DFT results

[HSE] LuVO3 perovskite: largest spin moment on one atom = 1.629 μB [measured: ordered moment = 1.2 μB (single crystal, for V, single-crystal neutron diffraction and spherical neutron polarimetry)]
[HSE] perovskite YRuO3, (100) face, thickness t = 8.7 Å: largest spin moment on one atom = 0.688 μB
[HSE] La2MoO6 (P21/c, monoclinic), neutral antisite Mo on the La sublattice, supercell of 36 atoms (remark: doubtful: two programs disagree under PBEsol): largest spin moment on one atom = 1.851 μB
[HSE] powellite (CaMoO4), Zr-for-Ca substitution, substitution level 1/4 (remark: doubtful: the result may have an error that comes from the set-up or the analysis): largest spin moment on one atom = 0.500 μB
[r²SCAN] Bi3TaO7 (C2221), Mo substituting for Ta, 1 in 4 (remark: doubtful: differences from other cells or methods may come from unequal k-meshes, smearings or other settings): largest spin moment on one atom = 0.527 μB
[HSEsol] Sr2GdO4 (Pbam, orthorhombic): largest spin moment on one atom = 6.818 μB
[HLE17] TbH2O2Cl (P21/m, monoclinic) (remark: not the ground state): largest spin moment on one atom = 5.638 μB
[r2SCAN+rVV10] LiHAlPO5 (P-1), neutral Al vacancy (site 1 of 2), 36-atom cell (remark: doubtful: differences from other cells or methods may come from unequal k-meshes, smearings or other settings): largest spin moment on one atom = 0.371 μB
[HSE12] VNbO4 (C2/c, monoclinic): largest spin moment on one atom = 1.635 μB
[GGA-PBEsol] Sn2ZrF8 (C2/m, monoclinic), Bi-for-Sn substitution, substitution level 1/6 (remark: doubtful: differences from other cells or methods may come from unequal k-meshes, smearings or other settings): largest spin moment on one atom = 0.980 μB
[r²SCAN] NaCrF6 (Fm-3m, cubic), (001) face, thickness t = 8.1 Å: largest spin moment on one atom = 0.878 μB
[r2SCAN+rVV10] MnBiS2Cl (Pnma) (remark: not the ground state): largest spin moment on one atom = 4.535 μB
[HSE] FeGeO3 clinopyroxene (C2/c, monoclinic), (001) face, thickness t = 10.0 Å: largest spin moment on one atom = 3.580 μB
[HSE] NdY3S6 (P21/m, monoclinic), (100) face, thickness t = 10.3 Å: largest spin moment on one atom = 2.847 μB
[MS2] LiMnSb (P4/nmm, tetragonal): largest spin moment on one atom = 4.108 μB
[N12] FeVO4 (Pnc2) (remark: not the ground state): largest spin moment on one atom = 3.764 μB [measured: FeVO4 (P-1): ordered moment = 4.51 μB (for Fe, the largest of three sites, along the ellipse's major axis, at 2 K, by neutron diffraction)]
[GAM] CoGeO3 (C2/c, monoclinic), (001) face, thickness t = 7.4 Å: largest spin moment on one atom = 2.606 μB
[TASK] Rb2CdPb (Cmcm), In substituting for Pb, 1 in 8 (remark: doubtful: the result may have an error that comes from the set-up or the analysis): largest spin moment on one atom = 0.181 μB
[mBEEF] MoBr4 (C2/m, monoclinic): largest spin moment on one atom = 0.941 μB
[LDA] CoSb2F12 (P-1, triclinic), ultrathin sheet, 2-layer slab: largest spin moment on one atom = 2.601 μB
[LDA] Rb6Ag6SbSe17 (C2, monoclinic): largest spin moment on one atom = 0.230 μB
[OFR2] Ni2GeO4 (Fd-3m): largest spin moment on one atom = 1.590 μB [measured: ordered moment = 2.2 μB (spinel, for Ni, neutron diffraction)]
[HSE] Mg2CuAs2O8 (P-1), (001) surface, 6.2 Å film: largest spin moment on one atom = 0.760 μB
[WC] Cd3S2Te (P63mc, hexagonal), neutral antisite Cd on the Te sublattice, supercell of 48 atoms: largest spin moment on one atom = 0.000 μB
[optPBE-vdW] Zr8Cr2FePt (C222) (remark: doubtful): largest spin moment on one atom = 0.362 μB
[TASK] Tm2Si2O7 (C2/m) (remark: not the ground state): largest spin moment on one atom = 1.874 μB
[HSE] zircon-type GdVO4: largest spin moment on one atom = 6.884 μB
[LDA] Y2MnAsO8 (I-4m2, tetragonal), (100) face, thickness t = 10.6 Å: largest spin moment on one atom = 1.675 μB
[HSE] MgVO3 (Cmcm, orthorhombic), (010) face, thickness t = 5.1 Å: largest spin moment on one atom = 0.761 μB
[r²SCAN] HfVO4 (P2/c, monoclinic): largest spin moment on one atom = 0.833 μB
[r²SCAN] double perovskite Bi2MnNiO6 (P21/c, monoclinic): largest spin moment on one atom = 2.749 μB
[HSE] V3PO7 (R3m, rhombohedral), (11-20) face, thickness t = 12.0 Å: largest spin moment on one atom = 1.649 μB